pyrite-type RuS2, initially in the pyrite phase
functional: PET-OMat-S+D3(BJ) (machine-learned potential)
mean atomic volume: 14.6 A^3/atom
observed: volume 14.72 Å³/atom (diffraction)

Ba2ScTaO6 [P4/mmm, #123], P4/mmm configuration, 67% heteroatomic pairs
functional: MACE-MPA-0+D3(BJ) (machine-learned potential)
mean atomic volume: 14.2 A^3/atom

ordered MgHf0.5Zr0.5O3 [I4/m, #87]
functional: revTPSS
remark: doubtful: it includes the strain energy of another functional's geometry
enthalpy of formation: -2.83 eV/atom

BaSrNbZrO6 [Pmmm, #47]
functional: MACE-MPA-0 (machine-learned potential)
mean atomic volume: 14.5 A^3/atom

ordered CdS0.4Se0.4Te0.2 [I-4m2, #119], uniaxially strained by -3% along [001]
functional: Stillinger-Weber (force field)
remark: without LO-TO splitting
highest phonon wavenumber at q = 0 (without LO–TO splitting): 378 cm-1

Sr2TiSnO6 [P4/mmm, #123], using the Ba2TiSnO6 cell parameters
functional: PBEsol+U
effective mass of electrons: 0.31 m0

ordered Ge0.0625Si0.9375 [Amm2, #38], +1% equibiaxial strain in (010)
functional: Tersoff (force field)
total energy per atom referenced to zero strain: 2.370 meV/atom
average in-plane stress (σxx + σyy)/2 (tensile > 0): 1.880 GPa

Cu3TaAs2I2 [Cmm2, #35]
functional: GGA-PBEsol
remark: doubtful
effective mass of electrons: 1.30 m0